Relaxed structures from a DFT study of Mg on C's site in SiC (F-43m)

They can include metastable forms and reference structures, such as a clean host or a free molecule. Learned potentials proposed many of the starting structures, and made any amorphous part.

A periodic cell (C35MgSi36), relaxed in r2SCAN with forces of up to 0.36 eV/Å left:
72
Lattice="0 -4.3567 8.7134 8.7134 0 4.3567 -4.3567 8.7134 0" pbc="T T T"
C -1.065 3.231 1.093
Si 0.056 2.024 2.133
Si -2.166 4.33 2.19
Si 2.159 4.357 2.195
Si -0.021 6.54 2.203
Si 2.231 -0.008 2.527
C 1.091 3.238 3.247
C -1.079 1.059 3.288
C -1.1 5.429 3.274
C 3.251 5.452 3.277
C 1.079 7.618 3.275
C 1.047 -1.146 3.362
C 3.357 1.127 3.402
Si 8.371 -0.016 4.301
Si -0.01 4.327 4.347
Si -0.02 -0.005 4.402
Si 4.404 0.002 4.406
Si -2.171 2.173 4.354
Si 2.181 2.211 4.384
Si 6.512 2.2 4.366
Si 4.335 4.369 4.37
Si -2.182 6.497 4.389
Si 2.133 6.494 4.361
C 3.264 -1.089 5.414
C -1.099 3.252 5.446
C 1.055 5.428 5.448
C 1.088 1.11 5.451
C 5.473 1.092 5.491
C 3.259 3.292 5.47
C -3.292 5.429 5.469
C 5.434 5.44 5.473
C 3.184 7.558 5.476
Si -0.042 -2.179 6.537
Si 4.346 -2.14 6.545
Si 2.199 0.023 6.519
Si -0.013 2.183 6.549
Si 4.359 2.202 6.547
Si -2.203 4.333 6.494
Si 6.539 -0.008 6.574
Si 2.162 4.366 6.551
Si 4.338 6.528 6.56
C 5.472 -1.09 7.642
C 1.013 -1.046 7.581
C 3.262 1.135 7.628
C 1.071 3.268 7.636
C 5.453 3.266 7.638
C -1.089 5.41 7.599
C 3.252 5.442 7.644
C -1.115 1.116 7.651
C -3.318 3.309 7.669
Si 2.628 -1.624 8.252
Si 6.529 -2.167 8.726
Si -0.023 0.006 8.729
Si 4.367 0.022 8.702
Si 2.168 2.187 8.718
Si 4.34 4.345 8.718
Si 0.02 4.354 8.719
Si -2.216 2.178 8.751
Mg 1.803 -3.716 9.09
C 5.4 -3.253 9.793
C 7.594 -1.078 9.831
C 1.072 1.098 9.81
C 5.439 1.116 9.815
C -1.139 3.316 9.848
C 3.245 3.271 9.808
C 3.296 -1.049 9.869
Si 4.353 -2.165 10.928
Si 6.513 0.018 10.915
Si 4.329 2.192 10.899
Si 2.116 4.351 10.854
C 7.486 -3.241 11.893
C 5.429 -1.063 12.004

A periodic cell (C35MgSi36, charge +2), relaxed in r2SCAN with forces of up to 0.10 eV/Å left:
72
Lattice="0 -4.3567 8.7134 8.7134 0 4.3567 -4.3567 8.7134 0" pbc="T T T"
C -1.176 3.301 1.052
Mg 1.91 1.56 1.55
Si -0.288 2.243 2.239
Si -2.241 4.37 2.176
Si 0.033 6.485 2.194
Si 2.563 -0.516 2.625
C 3.266 1.105 3.244
C 1.073 3.207 3.199
C 1.018 -1.149 3.314
C -1.174 1.065 3.305
C -1.109 5.407 3.261
C 3.249 5.427 3.259
C 1.11 7.605 3.26
Si 6.49 2.178 4.337
Si -0.031 4.324 4.348
Si 4.333 4.349 4.347
Si 2.179 6.518 4.346
Si -0.034 -0.002 4.368
Si 4.374 -0.041 4.355
Si 8.641 0.019 4.376
Si 2.157 2.178 4.368
Si -2.191 6.471 4.401
C 3.252 -1.104 5.439
C 1.062 1.102 5.419
C 5.423 1.081 5.436
C -1.114 3.252 5.446
C 3.248 3.257 5.425
C 1.098 5.42 5.409
C 5.406 5.45 5.441
C -3.29 5.417 5.467
C 3.245 7.625 5.461
Si -0.032 -2.184 6.519
Si 2.17 0.045 6.49
Si 6.5 -0.016 6.533
Si -0.026 2.18 6.538
Si 4.341 2.183 6.521
Si -2.204 4.33 6.542
Si 2.168 4.339 6.529
Si 0.032 6.524 6.504
Si 4.32 6.517 6.533
C 5.451 -1.108 7.618
C 1.015 -1.043 7.561
C -1.119 1.093 7.619
C 3.253 1.106 7.611
C 1.078 3.253 7.615
C 5.417 3.263 7.62
C -1.056 5.384 7.587
C 3.248 5.426 7.617
C -3.294 3.29 7.667
Si 2.565 -1.763 8.167
Si 6.538 -2.187 8.699
Si -0.036 0.012 8.702
Si 4.368 0.019 8.672
Si -2.21 2.169 8.716
Si 2.17 2.181 8.704
Si 6.479 2.186 8.738
Si 0.02 4.334 8.711
Si 4.332 4.343 8.712
C 5.454 -3.283 9.794
C 3.265 -1.113 9.788
C 7.597 -1.093 9.798
C 1.084 1.065 9.784
C 5.408 1.092 9.823
C -1.066 3.224 9.782
C 3.253 3.258 9.802
Si 4.426 -2.179 10.875
Si 2.164 0.014 10.87
Si 6.517 0.003 10.888
Si 4.325 2.182 10.902
Si 2.183 4.341 10.888
C 7.602 -3.25 11.985
C 5.425 -1.085 11.971

A periodic cell (C35MgSi36, charge +1, atomic moments summing to 0.5 μB), relaxed in r2SCAN with forces of up to 0.15 eV/Å left:
72
Lattice="0 -4.3567 8.7134 8.7134 0 4.3567 -4.3567 8.7134 0" pbc="T T T"
C -1.106 3.258 1.085
Si -0.035 2.155 2.199
Si -2.196 4.342 2.186
Si 2.146 4.357 2.181
Si -0.003 6.521 2.214
Si 2.513 -0.392 2.697
C 1.007 -1.154 3.348
C -1.116 1.084 3.289
C 3.303 1.14 3.318
C 1.076 3.273 3.269
C -1.112 5.421 3.276
C 3.242 5.44 3.266
C 1.097 7.621 3.27
Si 4.175 8.657 4.275
Si -0.037 0.01 4.38
Si 4.39 -0.004 4.382
Si 2.159 2.212 4.362
Si 6.51 2.192 4.359
Si -0.024 4.343 4.368
Si 4.331 4.361 4.358
Si -2.196 6.48 4.404
Si 2.151 6.51 4.358
C 3.247 -1.085 5.429
C 1.066 1.121 5.427
C 3.251 3.278 5.449
C 1.066 5.441 5.447
C 5.449 1.096 5.467
C -1.115 3.265 5.455
C -3.297 5.423 5.477
C 5.425 5.444 5.459
C 3.22 7.601 5.457
Si -0.036 -2.175 6.532
Si 4.362 -2.15 6.536
Si 2.171 0.061 6.489
Si -0.03 2.188 6.541
Si 4.349 2.201 6.535
Si -2.215 4.333 6.534
Si 2.162 4.356 6.541
Si 4.324 6.522 6.542
Si 6.53 0.005 6.551
C 5.469 -1.088 7.628
C 1.011 -1.027 7.565
C -1.117 1.106 7.639
C 3.252 1.129 7.62
C -3.305 3.259 7.631
C 1.066 3.265 7.624
C 5.433 3.269 7.633
C -1.107 5.411 7.63
C 3.246 5.438 7.632
Si 2.617 -1.618 8.178
Si 6.533 -2.169 8.715
Si -0.033 0.011 8.721
Si 4.371 0.027 8.684
Si -2.222 2.171 8.725
Si 2.159 2.189 8.714
Si 6.514 2.186 8.721
Si 4.333 4.346 8.716
Si 0.026 4.354 8.71
Mg 1.889 -3.44 9.513
C 5.424 -3.261 9.795
C 3.256 -1.088 9.829
C 7.596 -1.08 9.817
C 1.066 1.093 9.802
C 5.425 1.099 9.813
C -1.127 3.296 9.809
C 3.242 3.267 9.803
Si 4.371 -2.161 10.898
Si 6.513 0.01 10.905
Si 4.319 2.169 10.883
Si 2.149 4.354 10.873
C 7.553 -3.25 11.948
C 5.428 -1.075 11.991
